Ir2GeSi (P21/m) / PET-OMat-S (machine-learned potential) / bulk modulus B0: 190 GPa
cadmium zinc sulfide (CdZn5S6) (Cm), +2.4% biaxial strain in the (100) plane / PBE / strain energy: 8.152 meV/atom / avg. in-plane stress (+ = tension): 2.667 GPa
AlB2-type MgB2 (P6/mmm), at 6 GPa / PBE / basal-plane ρλ: 8.304 10⁻¹⁶ Ω m² / c-axis resistivity–mean free path product: 10.04 10⁻¹⁶ Ω m²
BiSb3Se6, freestanding sheet / PBE (remark: doubtful: the cells may differ in a second way, such as a distortion that only some of them made, so their differences needn't come from the stated change) / electron affinity (EA): 3.98 eV
hafnium zirconium selenide (HfZrSe4), freestanding sheet, +3% uniaxial strain along a shortest lattice vector, other dimensions held / HSE06 / ionization potential: 5.96 eV
NiFe intermetallic (R-3m) / LDA / cell volume per atom: 10.3 Å³ per atom [lab value: NiFe (P4/mmm): volume = 11.49 Å³/atom (diffraction)]
Li2InBi intermetallic (Fm-3m), at 2 GPa / LDA / cell volume per atom: 19.6 Å³ per atom
Ni2Cu intermetallic (I4/mmm) / PBE / DOS within ~0.2 eV of EF: 1.431 states/eV per atom / Fermi velocity averaged over the Fermi surface: 2.211 10⁵ m/s / spin polarization near the Fermi level: -69.65 % / largest on-site spin moment: 0.459 μ_B